PBE predicts that a (001)-oriented aluminium tantalate surface (space group C2/m) (18.5 Å film) (remark: doubtful: it includes the strain energy of another functional's geometry) has an E_surf of 0.7 J/m2.
PET-OMat-S (machine-learned potential) predicts that Pt2Ni3 (space group C2/m) has a formation energy from the elements of -0.1 eV per atom.
PBE predicts that SnPb3Ge4 (space group Amm2) has a D(E) averaged from about 0.4 eV below to about 0.4 eV above EF of 0.178 states/eV per atom and a highest phonon frequency at q = 0 for the cell used in the calculation of 194.9 cm⁻¹.
r2SCAN gives Pb on the In site (PbIn) in Ag3In (space group C2/m) (25% Pb) an a-axis lattice constant of 12.74 angstrom, a b lattice parameter of 3.024 angstrom, a cell length c of 9.955 angstrom, a ⟨d⟩ from the doped site to its 12 NNs of 3.179 angstrom and a lattice volume change on a per-atom basis of 3.237 %.
WC gives a (100)-oriented ruthenium diboride surface (space group Pmmn) (7.1 Å film) (remark: doubtful: it includes the strain energy of another functional's geometry) an E_surf of 2.9 J/m2.
PBE predicts that a (001)-oriented caesium triiodide surface (space group Pnma) (15.7 Å film) has a valence band maximum below the vacuum level of 6.1 eV.
LDA (VWN) predicts that a (010)-oriented titanium monosilicide surface (space group Cmmm) (16.5 Å film) (remark: doubtful: it includes the strain energy of another functional's geometry) has an E_surf of 1.5 J/m2.
MACE-MPA-0 (machine-learned potential) predicts that a neutral vacancy on the Hf sublattice (VHf) in C49 hafnium digermanide (30-atom cell, Ge-rich) has an energy of formation of 1.0 eV.
SevenNet-l3i5 (machine-learned potential) predicts that Zn on the Al site (ZnAl) (site 1 of 3) in NbWAl6 (space group Cmmm) (1 in 24) has a substitution energy of 0.5 eV.
MACE-MPA-0+D3(BJ) (machine-learned potential) gives Ga3B2As4Sb (space group R3m) a formation energy from the elements of 0.1 eV per atom.
r2SCAN predicts that a (100) thin film of AlCu (about 11 Å thick, with Ti for the outermost Al) has a magnetization M of 0.3 μB/atom.
r2SCAN predicts that a (11-20)-oriented CdHgSeTe surface (space group P3m1) (8.8 Å film) (remark: doubtful: it includes the strain energy of another functional's geometry) has an E_surf of 0.2 J/m2.
optB88-vdW gives a (100)-oriented HfSnO4 surface (space group Cmmm) (16.9 Å film) a conduction band minimum below the vacuum level of 6.5 eV.
PBEsol+D3(BJ) gives a (100)-oriented Zn5S3SeTe surface (space group Imm2) (8.0 Å film) a conduction band minimum below the vacuum level of 3.5 eV.
When bulk ZrS (NaCl type, Fm-3m) is measured, the band gap is 0 eV (a metal, no gap). PBE gives a (11-20)-oriented WC-type zirconium monosulfide surface (8.6 Å film) a computed energy gap of 0.0 eV.
HSEsol predicts that a 2D sheet of Sb4Se3Te3 (remark: doubtful) has a conduction band minimum below the vacuum level of 4.4 eV.
r2SCAN gives Al2CS (space group R3m) a formation energy from the elements of -0.6 eV per atom.
SevenNet-0 (machine-learned potential) gives a neutral vacancy on the Ge sublattice (VGe) (site 7 of 9) in SnGe9 (space group R3m) (30-atom cell, Sn-rich) an energy of formation of 1.1 eV.
PBE+D3 gives the (11-20) surface of wurtzite AlN (space group P63mc) (9.4 Å film) (remark: doubtful: it includes the strain energy of another functional's geometry) an E_surf of 2.6 J/m2.
rVV10 gives SnPbGe2Se2S2 (space group Pm) an energy of mixing ΔE_mix (reference states: SnPbGe2Se4 and SnPbGe2S4, both in space group Pm) of -10.52 meV/atom.
When Cs2SnCl6 (Fm-3m) is measured, the optical gap is 4.66 eV (diffuse reflectance). PBE gives vacancy-ordered double perovskite cesium hexachlorostannate(IV) (space group Fm-3m) a computed smallest valence-to-conduction band gap at the same k-point of 2.577 eV.
PET-MAD-S 1.6 (machine-learned potential) gives ZrTi3N4 (space group R-3m) a volume of 10 A^3/atom.
PBEsol gives Sb on the Si site (SbSi) in diiron silicide (space group I4/mmm) (1 in 9) (remark: doubtful) a substitution energy of 3.2 eV.
PET-MAD-S 1.6 (machine-learned potential) predicts that Hf3CN2 (space group Immm) has a G_VRH of 156.6 GPa, a VRH Young's modulus of 381.5 GPa, a VRH Poisson's ratio of 0.218, a polycrystalline longitudinal sound velocity of 5.705 km/s, an isotropic aggregate VS of 3.426 km/s and a Debye temperature from elastic constants of 493.7 K.